Computed values

We ran r²SCAN on Pb$_2$V$_3$O$_9$ (P$\bar{3}$m1) and found that its mean atomic volume is 11.7 Å³ per atom. In the lab, Pb2V3O9 (P1) shows a volume of 13.55 Å³/atom (293 K, diffraction). We ran revTPSS on Ag$_3$GaAl$_5$ (P3m1) and found that its mean atomic volume is 16.3 Å³ per atom. When CaAgI3 (C2/c) is calculated with r²SCAN, the mean atomic volume is 39.6 Å³ per atom. When K$_2$CuV$_2$O$_7$ (P$\bar{4}$2$_1$m) is calculated with r2SCAN+U, the mean atomic volume is 16.6 Å³ per atom. When MgMoB4 (#191) is calculated with r²SCAN, the mean atomic volume is 9.1 Å³ per atom. We ran GGA-PBEsol on Li$_2$IrH$_3$ (Immm) and found that its mean atomic volume is 7.8 Å³ per atom. When CaAlAsO4 (Ccc2) is calculated with r²SCAN, the mean atomic volume is 14.1 Å³ per atom. We ran r2SCAN+U on RbNiO$_2$ (C2/m) and found that its mean atomic volume is 19.4 Å³ per atom. We ran r2SCAN+rVV10 on rocksalt LuTe and found that its mean atomic volume is 26.9 Å³ per atom. Experiment gives it a volume of 26.48 Å³/atom (diffraction). When Cs$_4$PbSnGe$_2$ (I$\bar{4}$) is calculated with r²SCAN, the mean atomic volume is 43.8 Å³ per atom. When Li$_2$Sc$_2$CO$_2$ (R$\bar{3}$m) is calculated with GGA-PBEsol, the mean atomic volume is 10.2 Å³ per atom. When ReB2-type MnB$_2$ (P6$_3$/mmc) is calculated with revTPSS, the mean atomic volume is 7.5 Å³ per atom. Experiment gives MnB2 (P6/mmm) a volume of 7.93 Å³/atom (diffraction). We ran r²SCAN on kyanite (Al$_2$SiO$_5$) and found that its mean atomic volume is 9.2 Å³ per atom. Experimentally, it has a volume of 9.14 Å³/atom (diffraction). When AlZr$_6$N$_8$ (Fm$\bar{3}$m) is calculated with r²SCAN, the mean atomic volume is 12.2 Å³ per atom. We ran r2SCAN+rVV10 on Ti(SeO$_3$)$_2$ (Pa$\bar{3}$) and found that its mean atomic volume is 14.4 Å³ per atom. Experimentally, Ti(SeO3)2 (P21/c) has a volume of 13.75 Å³/atom (diffraction). We ran r2SCAN+rVV10 on ZrNi$_2$Al$_4$Si (I4/mmm) and found that its mean atomic volume is 14.1 Å³ per atom. We ran r²SCAN on ScHfC2 (R-3m) and found that its mean atomic volume is 12.6 Å³ per atom. We ran r2SCAN+U on SrCu$_6$O$_4$ (Pbcn) and found that its mean atomic volume is 14.8 Å³ per atom. When SbF$_2$ (P$\bar{3}$) is calculated with vdW-DF-cx, the mean atomic volume is 22.7 Å³ per atom. We ran r²SCAN on GeAs (R3m) and found that its mean atomic volume is 25.3 Å³ per atom. We ran r2SCAN+rVV10 on 2H-WSeS and found that its mean atomic volume is 19.3 Å³ per atom. When Ga$_4$GeS$_4$ (I$\bar{4}$) is calculated with r2SCAN+rVV10, the mean atomic volume is 21.8 Å³ per atom. We ran r2SCAN+rVV10 on InPSe2S2 (C2) and found that its mean atomic volume is 25.9 Å³ per atom. We ran r²SCAN on Li2In2AlGe2As (Cmc21) and found that its mean atomic volume is 21.4 Å³ per atom. We ran r2SCAN+rVV10 on ZnGeAs$_2$ (Pbam) and found that its mean atomic volume is 22.8 Å³ per atom. Measurements on ZnGeAs2 (I-42d) find a volume of 22.40 Å³/atom (diffraction). When Pr$_2$O$_2$Te (I4/mmm) is calculated with r2SCAN+rVV10, the mean atomic volume is 21.6 Å³ per atom. Experimentally, Pr2O2Te (I4/mmm) has a volume of 21.16 Å³/atom (diffraction). We ran r2SCAN+U on Na$_2$PbNiO$_4$ (C2/c) and found that its mean atomic volume is 11.7 Å³ per atom. When NiNbSbO$_6$ (P$\bar{4}$2$_1$m) is calculated with r2SCAN+U, the mean atomic volume is 11.3 Å³ per atom. We ran r²SCAN on Sc$_5$ZrN$_6$ (C2/m) and found that its mean atomic volume is 11.5 Å³ per atom. We ran r²SCAN on Na$_2$CaPd$_2$ (Pnma) and found that its mean atomic volume is 22.8 Å³ per atom. We ran r²SCAN on K$_2$SrBeI$_4$Br$_2$ (Cmc2$_1$) and found that its mean atomic volume is 39.5 Å³ per atom. When K$_2$CdSnTeSeS$_2$ (Cm) is calculated with r2SCANh, the mean atomic volume is 29.3 Å³ per atom.